First-principles data

Q: What does PET-OMat-S (machine-learned potential) give for TaNb3N4 [Pm]?
A: The bulk elastic modulus is 210 GPa.

Task: estimate the PET-OMat-S (machine-learned potential) result for TaSiC2 [P63mc].
Answer: bulk elastic modulus 190 GPa

Task: estimate the MACE-MPA-0 (machine-learned potential) result for Ag5InPO6 [P312].
Answer: bulk elastic modulus 131 GPa

Task: estimate the MACE-MPA-0 (machine-learned potential) result for Cu5NiO8 [R-3m].
Answer: bulk elastic modulus 156 GPa

Task: estimate the MACE-MPA-0 (machine-learned potential) result for CoIrGeSi [Pmn21].
Answer: bulk elastic modulus 173 GPa

Task: estimate the PET-OMAD-S (machine-learned potential) result for PbGe7 [P3m1].
Answer: bulk elastic modulus 55 GPa

Measurements on SrZrO3 (Pnma) find a bulk modulus of 157 GPa (powder, quoted from McKnight et al. and Knight and Bull).
Q: What does LDA give for cubic SrZrO3 [Pm-3m]?
A: The bulk elastic modulus is 176 GPa.

In experiments on HfN (Fm-3m), the bulk modulus is 260 GPa.
Task: estimate the LDA result for rock-salt HfN.
Answer: bulk elastic modulus 309 GPa

Q: What does MACE-MPA-0 (machine-learned potential) give for LaFeAl2O6 [P4/mmm]?
A: The bulk elastic modulus is 180 GPa.

Task: estimate the PET-OMAD-S (machine-learned potential) result for TiSn5N8 [F-43m].
Answer: bulk elastic modulus 185 GPa

Task: estimate the PBEsol result for CdHg2Zn2Te5 [Imm2].
Answer: bulk elastic modulus 45 GPa

Task: estimate the PET-OMAD-S (machine-learned potential) result for Cu2TiWO6 [R3] (remark: doubtful).
Answer: bulk elastic modulus 220 GPa

Task: estimate the SevenNet-l3i5 (machine-learned potential) result for MgSnSi2O7 [C2].
Answer: bulk elastic modulus 150 GPa

Q: What does PBEsol give for SnSi4C5 [P3m1]?
A: The bulk elastic modulus is 198 GPa.

Experiment gives LaN (Fm-3m) a bulk modulus of 135 GPa (rocksalt (B1), powder, 300 K, high-pressure XRD).
Q: What does SevenNet-l3i5 (machine-learned potential) give for rock-salt LaN [Fm-3m]?
A: The bulk elastic modulus is 127 GPa.

Q: What does GFN1-xTB (tight binding) give for SiGe [R-3m]?
A: The bulk elastic modulus is 77 GPa.

As measured, ZrO2 (ZrO2 type, 7-coordinated, P21/c) has a bulk modulus of 210 GPa.
Q: What does MACE-MPA-0 (machine-learned potential) give for rutile-type ZrO2?
A: The bulk elastic modulus is 196 GPa.

Q: What does PBE+D3(BJ) give for Y2Se3 [R-3m] (on the lattice of La2Se3)?
A: The bulk elastic modulus is 10 GPa.

Q: What does MACE-MPA-0 (machine-learned potential) give for ZrHf4N5 [R-3m]?
A: The bulk elastic modulus is 271 GPa.

Task: estimate the SevenNet-l3i5 (machine-learned potential) result for ScPb2TaO6 [Amm2].
Answer: bulk elastic modulus 100 GPa

Q: What does r2SCAN give for Be3ZnSe4 [P-43m]?
A: The bulk elastic modulus is 76 GPa.

Experimentally, unstrained KBr (rocksalt, Fm-3m) has a bulk modulus of 14.8 GPa (293 K).
Q: What does SevenNet-0 (machine-learned potential) give for KBr [Fm-3m] (on the lattice of KI)?
A: The bulk elastic modulus is 4 GPa.

Task: estimate the MACE-MPA-0 (machine-learned potential) result for GeBiSbTe4 [C2/m].
Answer: bulk elastic modulus 39 GPa

Task: estimate the MACE-MPA-0 (machine-learned potential) result for ZrSiN2O [Cc].
Answer: bulk elastic modulus 121 GPa